Calculated properties

We ran HSE06 hybrid DFT on a nanosheet of ScLaTe3 (P3m1) (1L nanosheet) (remark: doubtful) and found that its ionization potential is 5.3 eV.
When Ga substituting for Ge (site 3 of 3) in ordered Sn0.25Ge0.375Si0.375 (P3m1) (1 out of 12) is calculated with r²SCAN+D3(BJ) (remark: doubtful: it includes the strain energy of another functional's geometry), the substitution energy is 0.1 eV.
We ran PBE0@PBE on a chalcopyrite MgSiN2(110) slab (d_slab = 6.5 Å) and found that its calculated smallest direct gap is 4.718 eV. In the lab, MgSiN2 (Pna21) shows a smallest direct gap of 6.35 eV (film, optical transmittance).
We ran r2SCAN meta-GGA on a ZrGeO4(010) slab (Cmmm) (d_slab = 13.4 Å) and found that its ionization potential is 7.7 eV.